Calculated properties

DFT-PBEsol predicts that Cd₂HgSeTe₂ in I4̄m2 has an a-axis length of 4.516 Å, a c-axis lattice parameter of 18.99 Å, a density of 6.513 g/cm³ and a mean NN distance of 2.737 Å.
DFT-PBEsol predicts that wurtzite ZnS (ε_biax = -3% in the (112̄0) plane) has an a-axis length of 3.723 Å, a c-axis lattice parameter of 6.016 Å, a density of 4.355 g/cm³, a mean NN distance of 2.288 Å, a shortest Zn–X distance (X in the first shell) of 2.288 Å and a maximum distance from Zn to its first-shell neighbors of 2.304 Å. As measured, unstrained ZnS (wurtzite 2H, P63mc) has a density of 4.09 g/cm³ (X-ray density). As measured, unstrained ZnS (wurtzite, P63mc) has a = 3.814, c = 6.258 Å (298 K).
DFT-PBEsol gives face-centered cubic Au an a-axis length of 4.080 Å, a density of 19.27 g/cm³, a mean NN distance of 2.885 Å, a shortest Au–X distance (X in the first shell) of 2.885 Å and a maximum distance from Au to its first-shell neighbors of 2.885 Å. In experiments on it, a = 4.078 Å (fcc, 298 K) and the density is 19.28 g/cm³ (fcc, 293 K, X-ray diffraction).
DFT-PBEsol predicts that BaAlGe in P-6m2 has an a-axis length of 4.334 Å, a c-axis lattice parameter of 5.066 Å, a density of 4.773 g/cm³ and a mean NN distance of 2.855 Å. Experimentally, it has a = 4.351, c = 5.14 Å (experimental lattice constant quoted from Evans et al.).